Simulation summary

- Ba2SrHf2O7 (I4/mmm): HLE16 (remark: doubtful) hole eff. mass (directional harmonic avg.) 1.984 m₀
- CaNTl (No. 129): PET-OMAD-S (machine-learned potential) bulk modulus B0 67 GPa
- AuBiCu₂Se₄ (No. 121): DFT (r2SCAN) average DOS within approximately ±0.4 eV of the Fermi level 0.593 states/eV per atom, largest normal-mode wavenumber at the simulation cell's Brillouin-zone center 192.1 cm-1
- BGaP₂ (No. 115): WC Debye temperature derived from elastic moduli 607.2 K
- Cl₆Na₂SnSr (No. 146): B3LYP+SOC theoretical band gap 5.07 eV
- β-Li₃Sb: PBEsol0 theoretical band gap 1.87 eV; vs measured: band gap 1.25 eV (β)
- Zn2As2O7 (C2/m), at 15 GPa: mBJ theoretical band gap 4.68 eV
- Ca₂LaNiSr (No. 123): DFT (r2SCAN) average DOS within approximately ±0.2 eV of the Fermi level 0.716 states/eV per atom
- AgCa₆Pt (No. 38): PET-OMAD-S (machine-learned potential) heat of formation -0.37 eV atom⁻¹
- B₂GaLuO₆ (No. 148): DFT (LDA) volume per atom 9.7 Å^3/atom
- Al₃Rh (No. 223): TM average DOS within approximately ±0.2 eV of the Fermi level 0.171 states/eV per atom
- Ag₂As₂La (No. 164): SevenNet-l3i5 (machine-learned potential) lowest Γ-point phonon frequency excluding acoustic modes (imaginary reported as negative) 52.43 cm-1
- 1T-Se₂Ti: vdW-DF3-opt1 volume per atom 21.0 Å^3/atom; vs measured: volume 21.60 Å³/atom (diffraction)
- Ru₃Sc₂Si₃Ti (No. 38): DFT (PBEsol) bulk modulus B0 184 GPa
- ordered Mg₀.₄Cd₀.₆S (No. 160), (0001)-plane biaxial strain: +0.75%: DFT (PBEsol) total (electronic + ionic) dielectric constant 8.4
- BaZrP2 (R-3m): DFT (PBEsol) lowest Γ-point phonon frequency excluding acoustic modes (imaginary reported as negative) 102.5 cm-1